{"compound": "TiZrCN", "space_group": "P4/mmm, #123", "measured": "TiZrCN (alloy, Fm-3m): Young's modulus = 430 GPa (sound velocity)", "method": "GGA-PBEsol", "density of states within about 0.2 eV of the Fermi level [states/eV per atom]": 0.294, "mean Fermi velocity [10⁵ m/s]": 6.687, "shear modulus (Hill average) [GPa]": 185.0, "Young's modulus (Hill average) [GPa]": 449.5, "elastic constant C11 [GPa]": 522.9, "elastic constant C12 [GPa]": 183.6}
{"compound": "ZnPbCs₂Br₆", "space_group": "Pmm2, #25", "method": "LDA", "hole mass (harmonic mean over directions) [m_e]": 0.239}
{"compound": "cubic ZrO2", "space_group": "Fm-3m", "measured": "C44 = 60 GPa (cubic, single crystal), Poisson's ratio = 0.31 (cubic, 298 K); ZrO2 (phase not stated): longitudinal speed of sound = 7020 m/s (ceramic, sample density 5.70 g/cm3), transverse speed of sound = 3660 m/s (ceramic, sample density 5.70 g/cm3)", "method": "GGA-PBE", "elastic constant C44 [GPa]": 60.15, "Poisson's ratio (Hill average)": 0.310, "longitudinal speed of sound in a polycrystal [km/s]": 7.817, "transverse speed of sound in a polycrystal [km/s]": 4.104, "elastic Debye temperature [K]": 611.3}
{"compound": "ordered Hf₀.₃₇₅Zr₀.₃₇₅Ti₀.₂₅O₂", "space_group": "C2, #5", "system": "under biaxial strain of +1% in the (010) plane", "method": "SevenNet-l3i5 (machine-learned potential)", "volume [Å³ per atom]": 11.4}
{"compound": "MoTa₂N₃", "space_group": "P6̄m2, #187", "system": "P = 4 GPa", "method": "LDA", "remark": "doubtful: the average over energy may be far from the value at the Fermi level itself, and can even change the other way", "density of states within about 0.2 eV of the Fermi level [states/eV per atom]": 0.371}
{"compound": "Sb₂Te₃", "system": "two-dimensional structure, +1.6% uniaxial strain along the shortest lattice vector, other dimensions fixed", "method": "WC", "calculated smallest direct gap [eV]": 0.799}
{"compound": "CoMnB₂", "space_group": "Pmn2₁, #31", "system": "+1.2% axial strain in the [001] direction", "method": "CHGNet 0.3.0 (machine-learned potential)", "energy relative to the unstrained cell [meV/atom]": 0.551, "uniaxial stress, positive in tension [GPa]": 2.012}
{"compound": "austenite (Fe)", "measured": "volume = 11.89 Å³/atom (diffraction)", "method": "CHGNet 0.3.0 (machine-learned potential)", "remark": "not the ground state", "volume [Å³ per atom]": 10.7}
{"compound": "InSbSe₂Te", "system": "two-dimensional structure, same cell size and shape as BiSbSe₂Te", "method": "r²SCAN", "remark": "doubtful", "ionization potential [eV]": 5.95}
{"compound": "CrSr₂N₃", "space_group": "P1̄, #2", "method": "r²SCAN", "calculated smallest direct gap [eV]": 1.027}
{"compound": "Zr₂CSi", "space_group": "Pmmn, #59", "method": "GGA-PBE", "energy of formation [eV per atom]": -0.69}
{"compound": "Ge5Si7", "space_group": "P3m1", "method": "GGA-PBE", "hole mass (harmonic mean over directions) [m_e]": 0.145}
{"compound": "Rh₂S₃", "space_group": "R3̄c, #167", "system": "P = 6 GPa", "method": "vdW-DF", "remark": "without LO-TO splitting", "top optical phonon [cm⁻¹]": 424}
{"compound": "Be₃HgS₃Se", "space_group": "P3m1, #156", "method": "GGA-PBE", "density [g/cm³]": 4.715, "mean distance to the nearest neighbour [Å]": 2.186, "lattice constant a [Å]": 3.621, "lattice constant c [Å]": 12.49, "mean distance from the Be site to its 4 nearest neighbours [Å]": 2.180}
{"compound": "NiCoMo₂P₂", "space_group": "P6̄2m, #189", "system": "under biaxial strain of +0.5% in the (0001) plane", "method": "MACE-MPA-0 (machine-learned potential)", "volume [Å³ per atom]": 11.9}
{"compound": "As₂AlB₃N₆", "space_group": "P3m1, #156", "system": "P = 2 GPa", "method": "r2SCAN+D3(BJ)", "change in volume [%]": -3.900}
{"compound": "ordered In₀.₂Ga₀.₈As", "space_group": "R3m, #160", "system": "P = 8 GPa", "method": "GGA-PBEsol", "volume [Å³ per atom]": 21.5}
{"compound": "ordered Mg₀.₅Cd₀.₂₅Zn₀.₂₅O", "space_group": "P4/mmm, #123", "system": "(100)-plane biaxial strain: -1.5%, cell clamped out of plane", "method": "MACE-MPA-0 (machine-learned potential)", "energy relative to the unstrained cell [meV/atom]": 5.418, "mean in-plane stress, positive in tension [GPa]": -5.520}
{"compound": "Al₆GaP₇", "space_group": "R3m, #160", "system": "+3% axial strain in the [11̄00] direction", "method": "GFN1-xTB (tight binding)", "volume [Å³ per atom]": 21.9}
{"compound": "ordered Ga₀.₇₅Al₀.₂₅P₀.₅As₀.₅", "space_group": "P4̄m2, #115", "method": "SevenNet-l3i5 (machine-learned potential)", "elastic constant C44 [GPa]": 45.63}
{"compound": "HfSi₂O₆", "space_group": "C2, #5", "method": "GGA-PBE", "lowest optical phonon at the zone centre (negative if imaginary) [cm⁻¹]": 70.79, "mean electronic relative permittivity": 2.592}
{"compound": "CsCl-type LiAg", "space_group": "Pm-3m", "method": "GGA-PBE", "elastic constant C44 [GPa]": 30.45, "Poisson's ratio (Hill average)": 0.356}
{"compound": "CuInO", "space_group": "P4₃22, #95", "system": "P = 6 GPa", "method": "r²SCAN", "remark": "doubtful", "lattice constant a [Å]": 4.694, "lattice constant c [Å]": 9.019}
{"compound": "TiSSe", "system": "two-dimensional structure", "method": "GGA-PBEsol", "lattice constant a [Å]": 3.410, "mean distance to the nearest neighbour [Å]": 2.443, "height between the outermost atoms [Å]": 2.976}
{"compound": "Sn₂Cd₂GeO₈", "space_group": "C2/m, #12", "method": "TPSS", "volume [Å³ per atom]": 14.1}
{"compound": "HfMoN2", "space_group": "P-6m2", "method": "GGA-PBEsol", "volume [Å³ per atom]": 10.6}
{"compound": "BiSb5Te9", "system": "sheet, +0.5% uniaxial strain along a shortest lattice vector", "method": "GGA-PBE", "lattice constant a [Å]": 4.351, "lattice constant b [Å]": 22.51, "mean distance to the nearest neighbour [Å]": 3.052, "height between the outermost atoms [Å]": 7.478, "shortest distance from Te to its first shell of neighbours [Å]": 2.994, "longest distance from Te to its first shell of neighbours [Å]": 3.257}
{"compound": "ZnPdMn₂", "space_group": "P4/mmm, #123", "method": "r²SCAN", "remark": "not the ground state", "density of states within about 0.2 eV of the Fermi level [states/eV per atom]": 0.442, "mean Fermi velocity [10⁵ m/s]": 6.532, "spin polarisation near the Fermi level [%]": -30.45, "largest spin moment on one atom [μB]": 3.980}
{"compound": "ordered MoS₁.₂₅Se₀.₇₅", "space_group": "P3m1, #156", "method": "PBE+D3(BJ)", "volume [Å³ per atom]": 18.2}
{"compound": "GdFeAl", "space_group": "Amm2", "method": "PBE+U", "largest spin moment on one atom [μB]": 7.100}
{"compound": "TaTiCN", "space_group": "R3m, #160", "system": "P = 2 GPa", "method": "LDA", "change in volume [%]": -0.617}
{"compound": "ordered GaP₀.₅As₀.₅", "space_group": "P3m1, #156", "method": "PET-OMat-S (machine-learned potential)", "volume [Å³ per atom]": 22.3}